{"formula": "NiTiO3", "sg": "R32", "case": "-3% biaxial strain in the (0001) plane", "xc": "DFT-r2SCAN", "remark": "not the ground state", "strain normal to the (0001) plane [%]": 2.833}
{"formula": "Ti3Pt", "sg": "Cmcm", "xc": "DFT-PBEsol", "volume [Å³/atom]": 16.3, "experiment": "Ti3Pt (Pm-3n): volume 15.91 Å³/atom (diffraction)"}